Calculated properties

[r2SCAN] In6Te2S [C2/m]: ΔHf = -0.3 eV per atom
[r2SCAN] intermetallic CaZn3In [I4mm]: V/N = 21 Å³ per atom
[r2SCAN] intermetallic Mg3WPd12 [P4/mmm], at a pressure of 12 GPa: V/N = 14 Å³ per atom
[r2SCAN] TaSiGe [P3112], ε_[0001] = -2.4%, uniaxial: density of states within about 0.2 eV of the Fermi energy = 0.309 states/eV per atom, energy relative to the unstrained structure = 12.58 meV per atom, tension-positive uniaxial stress = -11.38 GPa
[rev-vdW-DF2] cyclohexasulfur (S), -1.5% (11-20) biaxial strain: calculated E_gap = 1.7 eV [observed: unstrained S (orthorhombic, Fddd): band gap 2.6 eV]
[PBEsol] BaLa2O2 (barium lanthanum oxide) [I4/mmm], +1% (110) biaxial strain: density of states within about 0.2 eV of the Fermi energy = 1.081 states/eV per atom, energy relative to the unstrained structure = 0.898 meV per atom, average in-plane stress (tensile positive) = 0.567 GPa
[LDA] Ta3CrW2C3 (tantalum chromium tungsten carbide) [P3m1] (remark: doubtful: it includes the strain energy of another functional's geometry): ΔHf = -0.4 eV per atom
[r²SCAN+rVV10] C12H24N2S2 [P-1], at a pressure of 4.5 GPa: calculated smallest valence-to-conduction band gap at the same k-point = 2.134 eV
[PBEsol] CaLa2RhO6 (calcium lanthanum rhodium oxide) [R-3]: polycrystalline shear wave velocity = 2.624 km/s, Debye temperature ΘD from the average sound velocity = 369.7 K
[optB88-vdW] CO2 [P42/mnm], at a pressure of 6 GPa: average electron effective mass = 0.90 m_0
[r2SCAN] U2Co3Si (uranium cobalt silicide) [P63/mmc], +2.4% (0001) biaxial strain (remark: doubtful): energy relative to the unstrained structure = 14.68 meV per atom, average in-plane stress (tensile positive) = 6.813 GPa
[r2SCAN] intermetallic Ti3TaCo4Al4 [Pmm2], +0.5% (001) biaxial strain: density of states within about 0.4 eV of the Fermi energy = 0.934 states/eV per atom, energy relative to the unstrained structure = 0.474 meV per atom, average in-plane stress (tensile positive) = 1.002 GPa
[Hartree-Fock+SOC] KIrO2 (potassium iridium oxide) [P-3m1]: B0 = 130 GPa
[HSE06+D3] C4H12Si [Pnma], at a pressure of 4 GPa: distance from C to its farthest first-shell neighbor = 1.088 Å, relative volume change = -21.91 %
[r²SCAN+rVV10] MoSe3 (molybdenum selenide) [Cmcm]: calculated E_gap = 0.0 eV
[r2SCAN] intermetallic MnRh3Ga2 [P-3m1], ↑↑↓↓ spin order (remark: doubtful): ΔE vs. the calculation with initially parallel spins = 34.33 meV per Mn atom
[HSE06] Au2InSn4 [R-3m]: lowest zone-center optical phonon frequency (negative if imaginary) = 31.30 cm-1
[PBEsol] ordered Mg0.5Zn1.5LaAl2 [P-4m2]: density of states within about 0.2 eV of the Fermi energy = 0.303 states/eV per atom, Hill shear modulus = 47.77 GPa, Hill-averaged Young's modulus = 117.4 GPa, elastic stiffness coefficient c11 = 124.0 GPa, elastic stiffness coefficient c12 = 36.53 GPa, elastic stiffness coefficient c13 = 54.07 GPa
[r2SCAN] MgIr2Ga2 [P4/mbm]: V/N = 15 Å³ per atom
[PBEsol+DMFT] intermetallic CoCu3 [P4/nmm]: largest persistent d-electron local moment in the paramagnet = 0.776 Bohr magnetons, highest instantaneous on-site magnetic moment of the d electrons = 1.583 Bohr magnetons, quasiparticle mass renormalization = 2.096
[BEEF-vdW] Pb3Zn4S3Te4 [R3m]: density of states within about 0.4 eV of the Fermi energy = 0.162 states/eV per atom
[HSE06] beta-MgMoO4 [C2/m], +4.5% uniaxial strain along [100], other dimensions held: calculated smallest valence-to-conduction band gap at the same k-point = 5.325 eV, energy relative to the unstrained structure = 11.46 meV per atom, tension-positive uniaxial stress = 6.159 GPa [observed: unstrained MgMoO4 (C2/m): band gap 4.97 eV (single crystal, optical absorption edge)]
[HSE06] intermetallic RuIn3 [P42/mnm], ε_[100] = -0.8%, uniaxial: calculated E_gap = 0.6 eV
[r2SCAN] intermetallic NaIn3 [Pm-3m]: V/N = 25 Å³ per atom